DFT results

MoSSe, sheet / PBEsol (remark: doubtful) / WF 4.48 eV
YSc2GaN4 (space group P2/m) / PBEsol (remark: without LO-TO splitting) / highest Γ-point phonon frequency 657 cm⁻¹
Ga2InP2Sb (space group P3m1) / PET-OMAD-S (machine-learned potential) / elastic stiffness coefficient c44 25.05 GPa / VRH Poisson's ratio 0.296 / empirical Vickers hardness estimate 4.426 GPa / polycrystalline longitudinal sound velocity 4.524 km s⁻¹ / transverse acoustic velocity vT in polycrystalline form 2.435 km s⁻¹ / Debye temperature from elastic wave velocities 278.6 K
Hf2ZrNbO8 (space group Pmm2) / PBEsol / longest Nb bond length in the first coordination shell 2.039 Å
MgCd2Zn3O6 (space group Cm) / PBEsol / calculated lowest direct band-gap energy E_dir 0.471 eV
Sn5SbAs6 (space group Cm), (100)-plane biaxial strain: +0.5% / PBE / average volume per atom 26.3 Å3/atom
GeSi2 (space group P-3m1), +2.4% uniaxial strain along [1-100] / PBE / electron band mass 0.29 mₑ
B19 TiPd (space group Pmma), +3% uniaxial strain along [010] / PET-MAD-S 1.6 (machine-learned potential) / average volume per atom 15.6 Å3/atom; vs experiment: unstrained TiPd (Pm-3m): volume 16.08 Å³/atom (diffraction)
NaSbBr4, nanosheet, in the AgSbBr4 lattice / AM05 / E_vac − E_CBM 4.54 eV
MnCoPt4Al2 (space group R-3m) / PBE (remark: doubtful: it includes the strain energy of another functional's geometry) / heat of formation -0.60 eV atom⁻¹
Ta4WVC6 (space group P3m1) / PET-MAD-S 1.6 (machine-learned potential) / average volume per atom 10.6 Å3/atom
MnPd (space group P63/mmc) / PBE (remark: not the ground state) / density 8.750 g/cm^3 / average distance from each atom to its closest neighbor 2.706 Å / a 2.876 Å / c-axis lattice parameter 8.548 Å / ⟨dNN⟩ (Mn site, 12-fold coordination) 2.791 Å
YZrCl2, sheet, +2.4% biaxial strain in its plane / PBE / min. optical phonon freq. at Γ (imag. as negative) 74.77 cm⁻¹
CrB-type CaSi (space group Cmcm), at 4 GPa / PBE (remark: doubtful) / mean magnitude of the group velocity on the Fermi surface 3.426 10⁵ m/s
LiNiAl2 (space group Fm-3m), 8 GPa / MS2 / N(E) within ~0.2 eV of EF 0.236 states/eV per atom / mean magnitude of the group velocity on the Fermi surface 9.536 10⁵ m/s
GeBi3SbSe7 (space group P3m1) / rVV10 / heat of formation -0.33 eV atom⁻¹
face-centered cubic W / PBEsol+SOC / N(E) within ~0.2 eV of EF 0.998 states/eV per atom / mean magnitude of the group velocity on the Fermi surface 4.737 10⁵ m/s
HfMoCN (space group R3m) / PBE / density 11.15 g/cm^3 / average distance from each atom to its closest neighbor 2.200 Å / a 3.163 Å / c-axis lattice parameter 15.49 Å / ⟨dNN⟩ (Hf site, 6-fold coordination) 2.244 Å
Zr2Ti2Hf3Si5 (space group C2), 3 GPa / r2SCAN / N(E) within ~0.4 eV of EF 0.611 states/eV per atom
ordered In1.5Al0.5BN3 (space group Cm) / rev-vdW-DF2 / average volume per atom 12.2 Å3/atom
LaYAl2O6 (space group P4/mmm), strained +2.25% in shear between [110] and [001] / HSE06@PBE / calculated lowest direct band-gap energy E_dir 5.020 eV
ordered W0.5Mo0.5S2, nanosheet / PET-MAD-S 1.6 (machine-learned potential) / average in-plane Young's modulus of the sheet 106.5 N/m
HfTi2SiO8 (space group C2/m), ε_biax = +2% in the (001) plane, all other strains zero / PBE / calculated lowest direct band-gap energy E_dir 1.743 eV
Pb3ZrTi2O9 (space group Pmm2) / r2SCAN (remark: doubtful) / electron band mass 1.22 mₑ
ordered Mg0.25Cd0.75S (space group Pm) / PET-OMat-S (machine-learned potential) / heat of formation -0.84 eV atom⁻¹
In4NPAs2 (space group P1), P1 order with 58% unlike pairs / PBE (remark: doubtful: it relaxed to a cell whose proportions differ from the given one's by over 8%) / calculated band gap 0.00 eV
Cr (space group Fm-3m) / PBE / N(E) within ~0.2 eV of EF 1.857 states/eV per atom / mean magnitude of the group velocity on the Fermi surface 3.118 10⁵ m/s / energy relative to bcc 398.3 meV atom⁻¹
CuAuSn8 (space group C222) / r2SCAN / average volume per atom 24.7 Å3/atom
WTe3O12 (space group Pmm2) / rVV10 / heat of formation -1.03 eV atom⁻¹
W3Nb3Al2C4 (space group P3m1) / PBE / average volume per atom 13.0 Å3/atom
In2SbBi (space group P4mm), (110)-plane biaxial strain: -1.2% / LDA (remark: doubtful) / N(E) within ~0.2 eV of EF 0.284 states/eV per atom / strain energy per atom 1.705 meV atom⁻¹
Sn (space group Imma) / RPBE / N(E) within ~0.4 eV of EF 0.529 states/eV per atom